Calculated properties

Compound, Symmetry, System, observed, Functional, Remark, Highest phonon wavenumber at q = 0 (without LO–TO splitting) [1/cm]
BiVTe, "Pmn21, orthorhombic", -, -, SevenNet-0 (machine-learned potential), not the ground state; without LO-TO splitting, 216
CdZn3Te4, P3m1, -, -, DFT-PBEsol, without LO-TO splitting, 192
ZrAgGa2, P4/mmm, -1.5% biaxial strain in the (001) plane, -, DFT-r2SCAN, without LO-TO splitting, 227
GaK2F5, "P4/mmm, tetragonal", on the lattice of K2AlF5, -, DFT-PBEsol, without LO-TO splitting, 675
NaScTe2, "P-3m1, trigonal", -, -, DFT (LDA), without LO-TO splitting, 261
BiSbO4, "I41/a, tetragonal", -, "BiSbO4 (C2/c): highest zone-centre phonon 783 cm⁻¹ (powder, Raman)", DFT-HSE06, without LO-TO splitting, 736
Ba2SeH2, "I4/mmm, tetragonal", -, -, PET-OMAD-S (machine-learned potential), without LO-TO splitting, 837
Al2NP, "P3m1, trigonal", +0.8% biaxial strain in the (11-20) plane, -, PET-OMat-S (machine-learned potential), without LO-TO splitting, 618
Nb2SrPb3O9, "P-3m1, trigonal", on the lattice of Ba3SrNb2O9, -, DFT-HSE06, without LO-TO splitting, 886
Zn2MnBa2As2O2, "I4/mmm, tetragonal", -1% biaxial strain in the (001) plane, -, PET-OMat-S (machine-learned potential), without LO-TO splitting, 434
SrNi2Si2, I4/mmm, "-3.6% biaxial strain in the (001) plane, other dimensions held", -, MACE-MPA-0 (machine-learned potential), without LO-TO splitting, 311
GaIn3Sb4, "Pm, monoclinic", -, -, DFT-PBEsol, without LO-TO splitting, 201
SrSiO3, Pm-3m, -1.6% uniaxial strain along [110], -, DFT-r2SCAN, without LO-TO splitting, 668
ZnCd4SSe4, "R3m, rhombohedral", -, -, MACE-MPA-0 (machine-learned potential), without LO-TO splitting, 260
SnNi, "P63/mmc, hexagonal", -, -, DFT-HSE06, without LO-TO splitting, 267
CaLuGaSi, Amm2, -, -, DFT-PBEsol, without LO-TO splitting, 294